Computed values

formula; space group; system; method; remark; result; measured
tetragonal SiS2; #122; +0.5% axial strain in the [100] direction; DFT-PBEsol; -; "energy difference ΔE with respect to the unstrained lattice 0.052 meV per atom; longitudinal stress in uniaxial tension (+) or compression (−) 0.160 GPa"; -
Cs4BeBi2; #166; -; PET-OMat-S+D3(BJ) (machine-learned potential); -; bulk modulus 10 GPa; -
AlSCl; #156; +1% axial strain in the [1-100] direction; rVV10; -; "energy difference ΔE with respect to the unstrained lattice 0.576 meV per atom; longitudinal stress in uniaxial tension (+) or compression (−) 0.785 GPa"; -
SiTe2F5; #12; -; rVV10; -; bulk modulus 34 GPa; -
tetradymite-type Sb2SeTe2; -; at p = 1 GPa; HSE06+D3(BJ); doubtful: the gap is so narrow that the bands may be crossed or inverted; calculated E_gap 0.08 eV; Sb2SeTe2 (R-3m) at ambient pressure: band gap = 0.34 eV (296 K, optical transmission)
SnPS3; R-3; -3% uniaxial strain along [11-20]; r2SCAN+rVV10; doubtful: the cells may differ in a second way, such as a distortion that only some of them made, so their differences needn't come from the stated change; "c lattice constant 19.30 Å; mass density 3.359 g cm⁻³; mean nearest-neighbour distance 2.171 Å; min. P–1NN distance 1.991 Å; maximum first-shell P–neighbour separation r_max 2.220 Å; average strain perpendicular to the loading direction 2.291 %"; unstrained SnPS3 (monoclinic, second modification): density = 3.56 g/cm³
Ba2CoGa; #160; -; DFT-HSE06; without LO-TO splitting; maximum zone-center phonon frequency (no LO-TO splitting) 165 cm-1; -
EuAgBi; #186; -; DFT-PBEsol; -; lowest Γ-point phonon frequency excluding acoustic modes (imaginary reported as negative) 61.68 cm-1; -
Ba2CuAgO8; #1; -; DFT-HSE06; -; formation energy per atom -0.91 eV atom⁻¹; -
Be2Zn4Se4STe; #1; -; SCAN+rVV10; -; hole effective mass (harmonic mean over directions) 0.375 m_0; -
Ta2W3Ti4; #164; -; DFT-r2SCAN; -; formation energy per atom 0.08 eV atom⁻¹; -
ZrAgZn4; #216; -; DFT (LDA); -; calculated E_gap 0.00 eV; -